According to DFT (r2SCAN), Ag2Zn(SCN)4 (C2/c, No. 15) has a cell volume per atom of 20.2 Å^3/atom. Measurements on it find a volume of 19.50 Å³/atom (178 K, diffraction).